First-principles data

Compound, Space group, System, experiment, Method, Remark, Result
monoclinic BaFe2Al2, C2/c, -, -, PBE, -, magnetic moment 0.00 Bohr magnetons per atom
rhombohedral PbZnSSe, R3m, -, -, LDA, -, electron band mass 0.50 m_e
monoclinic ordered Zr0.4Ti0.6N, C2/m, -, -, MACE-MPA-0 (machine-learned potential), -, Hill shear modulus 126.5 GPa; Young's modulus (Voigt–Reuss–Hill average) 322.3 GPa; Hill-averaged Poisson ratio 0.275; aggregate compressional wave velocity VP 8.153 km/s; vt (polycrystal) 4.545 km/s; elastic-constant Debye temperature TD 682.8 K
Pt2Mo-type VNi2, -, -1.5% (010) biaxial strain, -, PBEsol, -, "density of states within about 0.2 eV of the Fermi energy 0.829 states/eV per atom; mean carrier speed at the Fermi energy 3.678 10⁵ m/s; total energy per atom referenced to zero strain 3.631 meV per atom; average in-plane normal stress (+ tensile, − compressive) -3.594 GPa"
tetragonal TiTaWCo9, P4mm, -, -, EAM (force field), without LO-TO splitting, highest Γ-point phonon frequency 322 1/cm
tetragonal FeCoPdNi, P4mm, -, -, PBEsol, doubtful, mean carrier speed at the Fermi energy 2.477 10⁵ m/s
CoTe2, Pa-3, -, CoTe2 (Pnnm): volume 21.60 Å³/atom (diffraction), PBE, -, cell volume per atom 21.1 Å³ per atom
In3Ga4As7, R3m, -, -, PET-OMAD-S (machine-learned potential), -, cell volume per atom 25.1 Å³ per atom
Ho3V2Sn6, Pmmn, -, -, PBE, -, a-axis length 6.065 angstrom; lattice constant b 9.196 angstrom; lattice parameter c 9.312 angstrom
orthorhombic TaWMo, Fmm2, +0.8% (001) biaxial strain, -, PET-OMat-S (machine-learned potential), -, "total energy per atom referenced to zero strain 2.277 meV per atom; average in-plane normal stress (+ tensile, − compressive) 2.705 GPa"
orthorhombic Hg3SeTe2, Imm2, -, -, PBE, doubtful: it includes the strain energy of another functional's geometry, E_f -0.23 eV/atom
hexagonal Mg17La2, P63/mmc, -2% (11-20) biaxial strain, unstrained Mg17La2 (P63/mmc): volume 25.05 Å³/atom (diffraction), PET-MAD-S 1.6 (machine-learned potential), -, cell volume per atom 23.8 Å³ per atom
wurtzite carborundum, -, "under biaxial strain of +2% in the (11-20) plane, other dimensions fixed", -, MACE-MPA-0 (machine-learned potential), -, "total energy per atom referenced to zero strain 14.47 meV per atom; average in-plane normal stress (+ tensile, − compressive) 10.52 GPa"
trigonal ordered AlP0.25As0.75, P3m1, -, -, LDA, -, directionally averaged hole effective mass (harmonic mean) 0.281 m_e; Hill shear modulus 42.90 GPa; Young's modulus (Voigt–Reuss–Hill average) 108.7 GPa; elastic tensor component C11 141.2 GPa; elastic tensor component C12 52.61 GPa
monoclinic Ga2AlP3, Cc, -, -, SevenNet-0 (machine-learned potential), -, cell volume per atom 20.9 Å³ per atom
CsNiCl3-type caesium cadmium bromide, -, -, "CsCdBr3 (P63mc): volume 34.87 Å³/atom (293 K, diffraction)", PET-OMat-S (machine-learned potential), -, cell volume per atom 37.6 Å³ per atom